Simulation summary

PtSnO4 in P2/m | DFT-HSE06 | calculated E_g^dir 1.54 eV
SrCaNF in R3m | DFT-HSE06 | calculated E_g^dir 2.94 eV
KCu2As in P4/nmm | DFT-r2SCAN | calculated E_g^dir 0.40 eV
La2SnS4 in Cc | r²SCAN+rVV10 | calculated E_g^dir 2.00 eV
NaCl-type NaH | DFT-HSE06 | calculated E_g^dir 5.84 eV
NaMg4AlP4 in C2/m | DFT-HSE06 | calculated E_g^dir 1.48 eV
TcP3 in Pnma | DFT-HSE06 | calculated E_g^dir 0.94 eV
α-Cs3Sb2Cl9 in P-3m1 | DFT-HSE06 | calculated E_g^dir 2.99 eV | calculated band gap with SOC 2.63 eV [experiment: optical gap 2.86 eV (295 K, UV-vis absorption); Cs3Sb2Cl9 (orthorhombic beta phase, Pnma): optical gap 2.86 eV (UV-vis absorption)]
Rb2BrCl5 in R-3m | r²SCAN+rVV10 | calculated E_g^dir 2.71 eV
CaCuSb in P63/mmc | DFT-HSE06 | calculated E_g^dir 1.30 eV | crystal density 5.28 g/cm^3 | energy above the convex hull of competing phases -122 meV per atom
Rb2PtP2 in Cmcm | DFT-HSE06 | calculated E_g^dir 1.54 eV | calculated band gap with SOC 1.41 eV
AgGaSeS in Pmm2 | DFT-HSE06 | calculated E_g^dir 1.09 eV | crystal density 5.14 g/cm^3 | energy above the convex hull of competing phases 40 meV per atom [experiment: AgGaSeS (alloy, I-42d): band gap 2.33 eV (nanostructure, UV-vis absorption edge extrapolation)]
SrYCuSe3 in Cmcm | DFT-HSE06 | calculated E_g^dir 2.16 eV
Na5HfAs3 in P21/c | DFT-HSE06 | calculated E_g^dir 1.61 eV
Dy2MgO2Cl4 in R-3m | DFT-HSE06 (remark: 4f levels left out) | calculated E_g^dir 6.35 eV
Cs2Ge2Se5 in C2/c | DFT-HSE06 | calculated E_g^dir 2.72 eV
CsICl in I4/mmm | DFT-HSE06 | calculated E_g^dir 3.17 eV
Li2BaSiS4 in I-42m | DFT-HSE06 | calculated E_g^dir 3.71 eV
RbGe3NbO9 in P-6c2 | DFT-HSE06 | calculated E_g^dir 5.26 eV
RbKP3 in Fmmm | DFT-r2SCAN | calculated E_g^dir 0.95 eV
ZnGeF6 in R-3 | DFT-HSE06 | calculated E_g^dir 7.31 eV
NaHgAs in Pbcm | DFT-HSE06 | calculated E_g^dir 1.84 eV | calculated band gap with SOC 1.60 eV
Zn3SiO5 in P1 | DFT-HSE06 | calculated E_g^dir 3.86 eV | crystal density 4.45 g/cm^3
ZrGeTe3Se in Pnma | DFT-HSE06 | calculated E_g^dir 1.08 eV | calculated band gap with SOC 0.97 eV
NaPa3O8 in I4/mmm | DFT-HSE06 | calculated E_g^dir 4.23 eV
Hg3Sb2F12 in P-1 | r²SCAN+D4 | calculated E_g^dir 2.53 eV
K2NiF4-type Ba2ZrO4 | HSE06+D3 | calculated E_g^dir 4.84 eV | crystal density 6.25 g/cm^3 | energy above the convex hull of competing phases -7 meV per atom
SrCa2(O2)3 in I4/mmm | DFT-HSE06 | calculated E_g^dir 4.83 eV
TaNbO2I4 in Cm | DFT-HSE06 | calculated E_g^dir 1.72 eV
CuBO2 in I-42d | DFT-r2SCAN | calculated E_g^dir 1.27 eV
MgNb2O4 in C2/m | DFT-r2SCAN | calculated E_g^dir 0.20 eV
Cu2NiMnO6 in R3 | DFT-HSE06 | calculated E_g^dir 2.30 eV | crystal density 5.99 g/cm^3